{"formula": "6R-TaS₂", "case": "biaxially strained by -4.5% in the (0001) plane", "xc": "r2SCAN+D3(BJ)", "cell parameter a [Å]": 3.191, "length of lattice vector c [Å]": 36.27, "density ρ [g/cm3]": 7.634, "average nearest-neighbor distance ⟨d_NN⟩ [Å]": 2.434, "shortest S–neighbor distance in the first coordination shell [Å]": 2.432, "distance from S to its farthest first-shell neighbor [Å]": 2.437, "experimental value": "unstrained TaS2 (6R, R3m): a = 3.34 Å; unstrained TaS2 (hexagonal): density = 6.86 g/cm³ (298 K)"}
{"formula": "Ag2CuAl4", "sg": "R3m", "case": "-3% biaxial strain in the (0001) plane", "xc": "r²SCAN", "cell parameter a [Å]": 2.804, "length of lattice vector c [Å]": 46.29, "density ρ [g/cm3]": 6.122, "average nearest-neighbor distance ⟨d_NN⟩ [Å]": 2.699, "shortest Ag–neighbor distance in the first coordination shell [Å]": 2.800, "distance from Ag to its farthest first-shell neighbor [Å]": 2.812}
{"formula": "NbOI₃", "sg": "No. 5", "xc": "r2SCAN+D3(BJ)", "cell parameter a [Å]": 14.67, "lattice constant b [Å]": 3.936, "length of lattice vector c [Å]": 12.65, "density ρ [g/cm3]": 5.145, "average nearest-neighbor distance ⟨d_NN⟩ [Å]": 2.369, "interaxial angle β in the conventional cell [degrees]": 120.1, "experimental value": "a = 14.624, b = 3.991, c = 12.602 Å (X-ray diffraction, on the paper's own axes)"}
{"formula": "Ni₇AuIn₄", "sg": "No. 187", "xc": "r²SCAN", "cell parameter a [Å]": 4.353, "length of lattice vector c [Å]": 10.61, "density ρ [g/cm3]": 10.18, "average nearest-neighbor distance ⟨d_NN⟩ [Å]": 2.531}
{"formula": "LaYO₃", "sg": "No. 148", "case": "at a pressure of 6 GPa", "xc": "HSE", "cell parameter a [Å]": 5.912, "length of lattice vector c [Å]": 15.08, "density ρ [g/cm3]": 6.020, "average nearest-neighbor distance ⟨d_NN⟩ [Å]": 2.243, "shortest O–neighbor distance in the first coordination shell [Å]": 2.220, "distance from O to its farthest first-shell neighbor [Å]": 2.490}
{"formula": "ZrCoSi", "sg": "No. 62", "xc": "r²SCAN", "cell parameter a [Å]": 6.454, "lattice constant b [Å]": 3.845, "length of lattice vector c [Å]": 7.074, "density ρ [g/cm3]": 6.744, "average nearest-neighbor distance ⟨d_NN⟩ [Å]": 2.454, "shortest Si–neighbor distance in the first coordination shell [Å]": 2.324}
{"formula": "Fe₂Ni", "sg": "No. 164", "case": "biaxially strained by -2% in the (112̄0) plane", "xc": "GGA-PBEsol", "cell parameter a [Å]": 3.914, "length of lattice vector c [Å]": 2.368, "density ρ [g/cm3]": 8.868, "average nearest-neighbor distance ⟨d_NN⟩ [Å]": 2.353, "shortest Fe–neighbor distance in the first coordination shell [Å]": 2.345, "distance from Fe to its farthest first-shell neighbor [Å]": 2.446}
{"formula": "Mg₃P₂", "sg": "No. 12", "case": "biaxially strained by -2.4% in the (001) plane", "xc": "HSE", "cell parameter a [Å]": 15.34, "lattice constant b [Å]": 3.891, "length of lattice vector c [Å]": 9.770, "density ρ [g/cm3]": 2.338, "average nearest-neighbor distance ⟨d_NN⟩ [Å]": 2.507, "shortest Mg–neighbor distance in the first coordination shell [Å]": 2.428, "experimental value": "unstrained Mg3P2 (Ia-3): density = 2.055 g/cm³"}